Computed values

| compound | space group | case | method | cell volume per atom [Å³/atom] | expt. |
|---|---|---|---|---|---|
| monoclinic TiGeN2O | Cc | - | LAK | 16 | - |
| purple gold (AuAl2) | - | under biaxial strain of -0.5% in the (111) plane | EAM (force field) | 20 | unstrained AuAl2 (Fm-3m): volume 18.00 Å³/atom (diffraction) |
| In3Al3Sb2As4 | P3m1 | -2% biaxial strain in the (11-20) plane | DFT (PBEsol) | 27 | - |
| orthorhombic silver thioarsenate (Ag3AsS4) | Pmn21 | - | HSE06 hybrid DFT | 23 | volume 22.33 Å³/atom (diffraction) |